Computed values

Crystal, Space group, Case, expt., Theory, Atomic volume [Å^3/atom]
antiperovskite Ca3PbO, Pm-3m, [110] axis strained uniaxially by -1%, unstrained Ca3PbO (Pm-3m): volume 22.77 Å³/atom (diffraction), DFT-r2SCAN, 22.6